Simulation summary

PET-OMat-S (machine-learned potential) run on hcp Sm (P63/mmc) finished: volume = 34 Å³/atom; vs measured: volume 33.79 Å³/atom (diffraction)
GFN1-xTB (tight binding) run on orthorhombic PbGe9 (#44) finished: volume = 26 Å³/atom
LAK run on chalcopyrite magnesium silicon nitride, P = 7.5 GPa finished: volume = 10 Å³/atom
PBEsol run on tetragonal Ba2TiSnO6 (#123), P = 4 GPa finished: volume = 13 Å³/atom
RPBE run on CdHg2Se3 (Imm2) finished: volume = 31 Å³/atom
PBEsol run on SnSiC2 (R3m), +0.8% biaxial strain in the (0001) plane finished: volume = 13 Å³/atom
PET-OMAD-S (machine-learned potential) run on rhombohedral Ti3Nb2CN4 (#160), under uniaxial strain of -2% in the [0001] direction finished: volume = 10 Å³/atom
rigid-ion Morse (force field) run on rock-salt CaO (Fm-3m), at 4 GPa finished: volume = 13 Å³/atom; vs measured: CaO (Fm-3m) at ambient pressure: volume 13.94 Å³/atom (298 K, diffraction)
PET-MAD-S 1.6 (machine-learned potential) run on trigonal Pb2MgS2Se (#156) finished: volume = 25 Å³/atom
PET-MAD-S 1.6 (machine-learned potential) run on orthorhombic ScNbSi2 (#31), biaxially strained by -2.4% in the (010) plane finished: volume = 16 Å³/atom
rev-vdW-DF2 run on 2H-lead diiodide, biaxially strained by -3% in the (0001) plane finished: volume = 41 Å³/atom; vs measured: unstrained PbI2 (P-3m1): volume 41.79 Å³/atom (diffraction)
PBEsol run on orthorhombic CdHg2Te3 (#44), biaxially strained by -2% in the (010) plane finished: volume = 34 Å³/atom
PBE+D3(BJ) run on monoclinic LuNbSe6 (#6), P = 4 GPa finished: volume = 20 Å³/atom
PBEsol run on TiMo3Co8 (P-4m2) finished: volume = 12 Å³/atom
GFN1-xTB (tight binding) run on hexagonal-diamond germanium (#194) finished: volume = 24 Å³/atom; vs measured: Ge (Fd-3m): volume 22.64 Å³/atom (298 K, diffraction)
GFN1-xTB (tight binding) run on tetragonal Ti8N5 (#115), biaxially strained by -1.5% in the (100) plane finished: volume = 11 Å³/atom
PET-OMAD-S (machine-learned potential) run on trigonal Mg2SSe (#156) finished: volume = 24 Å³/atom
PET-OMAD-S (machine-learned potential) run on hexagonal Ti4InAlN2 (#187), biaxially strained by -1.2% in the (11-20) plane finished: volume = 13 Å³/atom
PBEsol+U run on cubic strontium titanium oxide finished: volume = 12 Å³/atom; vs measured: volume 11.91 Å³/atom (diffraction)
MACE-MPA-0+D3(BJ) (machine-learned potential) run on BaAg2SnSe4 (I222), -1.5% uniaxial strain along [001] finished: volume = 27 Å³/atom; vs measured: unstrained BaAg2SnSe4 (I222): volume 27.81 Å³/atom (298 K, diffraction)
PBEsol run on orthorhombic Hg2MgSTe2 (#44), under uniaxial strain of -1% in the [100] direction finished: volume = 30 Å³/atom
PBE run on hexagonal gallium(III) nitride (#187) finished: volume = 10 Å³/atom; vs measured: GaN (P63mc): volume 11.52 Å³/atom (diffraction)
GFN1-xTB (tight binding) run on orthorhombic In6P5As (#21), biaxially strained by -0.8% in the (001) plane finished: volume = 27 Å³/atom
PBE+U run on Ag2Mn2O3 (P43212) finished: volume = 16 Å³/atom
PBE+D3(BJ) run on cubic rubidium cadmium tribromide (#221) finished: volume = 33 Å³/atom
PET-MAD-S 1.6+D3(BJ) (machine-learned potential) run on rhombohedral AsSbSeTe2 (#160) finished: volume = 29 Å³/atom
PBEsol run on orthorhombic SbGa2P3 (#44) finished: volume = 21 Å³/atom
PBEsol run on CuAu-ordered GaAlAs2 (#115) finished: volume = 23 Å³/atom
PBE run on trigonal Pb2GeTe3 (#156) finished: volume = 33 Å³/atom
PBE+U run on cubic Gd3Al2Sb3P6 (#217) finished: volume = 26 Å³/atom
PBEsol run on tetragonal CrFeCuIn (#99), P = 2 GPa (remark: not the ground state) finished: volume = 14 Å³/atom
MACE-MPA-0 (machine-learned potential) run on monoclinic Mg4Zn3O7 (#12), C2/m ordering, 43% unlike pairs finished: volume = 10 Å³/atom